DFT results

Compound, Space group, Method, Result, experiment
Rh4NiIrAl6, I4/mmm, PET-OMat-S (machine-learned potential), minimum optical phonon frequency ω_min at the Γ point (imaginary modes negative) 100.9 1/cm, -
MgScPt, I4mm, WC, density of states within about 0.2 eV of the Fermi energy 0.351 states/eV per atom; Fermi velocity averaged over the Fermi surface 5.035 10⁵ m/s, -
TlCu3S2, P-3m1, PET-OMAD-S (machine-learned potential), average volume per atom 21.7 Å3/atom, -
HfMo2VC4, P4/mmm, PBEsol, bulk modulus K 317 GPa, -
AlGaV2O8, C2/m, r2SCAN, minimum optical phonon frequency ω_min at the Γ point (imaginary modes negative) 179.0 1/cm, -
LaYAgZn, F-43m, AM05, E_f -0.22 eV atom⁻¹, -
Y3LuCo4C4, I-42m, r2SCAN, E_f -0.41 eV atom⁻¹, -
ZnMoO4, P2/c, r2SCAN+D3(BJ)-ATM, average volume per atom 10.8 Å3/atom, ZnMoO4 (P-1): volume = 14.27 Å³/atom (diffraction)